DFT results

| crystal | space group | case | method | remark | calculated band gap [eV] | expt. |
|---|---|---|---|---|---|---|
| HfNiGe(110) surface | F-43m, cubic | 12.3 Å thick | r²SCAN | - | 0.16 | - |
| RbKCa2Sb2 | P4mm | - | HSEsol | - | 2.03 | - |
| Mg$_2$Pb$_2$SnS$_5$(11-20) surface | R3m, rhombohedral | 7.9 Å thick | PBEsol | doubtful: the cells may differ in a second way, such as a distortion that only some of them made, so their differences needn't come from the stated change | 1.52 | - |
| Au7In6Sb2 | P-3m1 | - | HISS | - | 0.00 | - |
| Co$_5$NiGa$_6$ | - | thin film exposing the (010) face, ≈12-Å-thick layer, film plane {110} in the underlying cubic frame, outermost Co exchanged for Fe | mBEEF | - | 0.00 | - |
| BaMn$_2$Ge$_2$(101) surface | I4/mmm, tetragonal | 11.5 Å thick | HISS | - | 0.00 | - |
| ordered Rb0.2K0.8F | C2/m, no. 12 | (100) surface, 11.0 Å thin film | r2SCAN+D4 | - | 4.90 | - |
| Zr$_4$CoPt(100) surface | I422, tetragonal | 13.0 Å thick | HSE06 | - | 0.00 | - |
| CoNi2Al2 | I4/mmm | - | mBEEF | - | 0.00 | - |
| Na$_4$CdAs$_2$(11-20) surface | R-3m, rhombohedral | 7.7 Å thick | HISS | - | 0.97 | - |
| K$_2$CaBr$_4$ | - | thin film exposing the (100) face, thickness: approx. 12 Å, indexing: ordered cell, substitution: I for outermost Br | PBEsol | - | 3.91 | - |
| Pt2Sn2MoWS12 | C2 | - | PBE0 | - | 1.13 | - |
| BaZnO$_2$ | Cmcm, orthorhombic | - | WC | - | 2.29 | - |
| IrRhNi2Al4 | R-3m | (11-20) surface, 10.4 Å film | r²SCAN | - | 0.00 | - |
| Cu5Sn | Cmmm | - | r²SCAN | - | 0.00 | Cu5Sn (phase not stated): band gap 0 eV (metallic, no gap) |
| Sc$_2$BiSe(10-10) surface | R-3m, rhombohedral | 6.9 Å thick | r2SCAN+D3(BJ) | - | 0.00 | - |
| Cd$_3$HgS$_4$ | Pm, monoclinic | - | HSE06 | - | 1.71 | - |
| Mg$_2$Ir$_3$Sb | - | thin film exposing the (10-10) face, thickness: approx. 8 Å, indexing: ordered cell, substitution: Zn for outermost Mg | BEEF-vdW | - | 0.00 | - |
| ZrO$_2$ | C2/m, monoclinic | - | vdW-DF3-opt1 | - | 4.09 | ZrO2 (P21/c): band gap 5.5 eV |
| GdCuO$_2$ | - | thin film exposing the (11-20) face, thickness: approx. 7 Å, indexing: ordered cell | HSE06 | - | 3.28 | - |
| Na$_2$Li$_2$IrO$_4$(001) surface | C2/m, monoclinic | 18.0 Å thick | PBEsol | - | 0.00 | - |
| Bi2AsS | R-3m | - | HSE12s+SOC | - | 0.00 | - |
| Ca$_2$Sn$_2$SeS$_3$ | I4/mmm, tetragonal | - | HSE06 | - | 0.00 | - |
| Au2Ag6Sb | - | (010) film, about 13 Å thick (on the ordered crystal's own axes), with Hg for the outermost Ag | PBEsol | - | 0.00 | - |
| Zr5GeN8 | I-4 | - | WC | - | 1.08 | - |
| HCdOF(100) surface | Pmn2$_1$, orthorhombic | 12.1 Å thick | LDA | - | 1.86 | - |
| Hg2SiS4 | I-42m | - | r2SCAN+D3(BJ) | - | 1.44 | - |
| Ag$_2$In(001) surface | I4$_1$/amd, tetragonal | 12.6 Å thick | HSE06 | - | 0.00 | - |
| NiAuIn2 | - | (11-20) film, about 8 Å thick, with Sn for the outermost In | HSE06 | - | 0.00 | - |
| HgGaSbTe | R3m, rhombohedral | - | LDA | - | 0.00 | - |
| MgHfZrZn(110) surface | P4mm, tetragonal | 4.4 Å thick | HISS+SOC | - | 0.00 | - |
| IrRh$_3$ | - | thin film exposing the (111) face, around 11 angstroms thick, outermost iridium swapped out for cobalt | LDA | - | 0.00 | - |